DFT results

Task: estimate the DFT (r2SCAN) result for the (101) surface of RuIr5Ga4 in P4/mmm (11.2 Å film).
Answer: density of states within about 0.2 eV of the Fermi level 0.574 states/eV per atom

Measurements on AlAgS2 (I-42d) find a band gap of 3.13 eV (single crystal, room-temperature gap).
Task: estimate the r²SCAN+D3(BJ) result for AlAgS2 in #33.
Answer: computed widest gap near the Fermi level 2.724 eV and computed gap between filled and empty levels 2.724 eV

Task: estimate the DFT (LDA) result for Ni8Co3Fe(10-10) surface in #162 (7.4 Å thick) (remark: doubtful: it includes the strain energy of another functional's geometry).
Answer: surface energy 3.49 J/m2

Q: What does hybrid DFT (HSE06) give for ZrHfSc6O12 in #6?
A: The formation energy is -3.53 eV/atom.

Q: What does r²SCAN+D3(BJ) give for an atomically thin sheet of VNb3Te8 in #166 (2-layer) (remark: not the ground state)?
A: The magnetic moment is 0.23 μB/atom.

Q: What does optB86b-vdW give for Ni3MnTeSe3 in #160 (remark: doubtful: it includes the strain energy of another functional's geometry)?
A: The energy of mixing from MnNi3Se4 and MnNi3Te4 in the P-43m structure is -2.612 meV/atom.

Task: estimate the DFT (r2SCAN) result for Ba_Rb (9-fold site) in CdRb4P2 in #166 (1 out of 16).
Answer: lattice constant a 5.920 Å, lattice constant c 28.11 Å, mean distance from the doped site to its 9 nearest neighbours 3.659 Å and change in volume per atom -0.123 %

Task: estimate the DFT (PBEsol) result for neutral O_i in Sc7Y in #225 (in the yttrium-rich limit, using a cell of 32 atoms).
Answer: formation energy -6.13 eV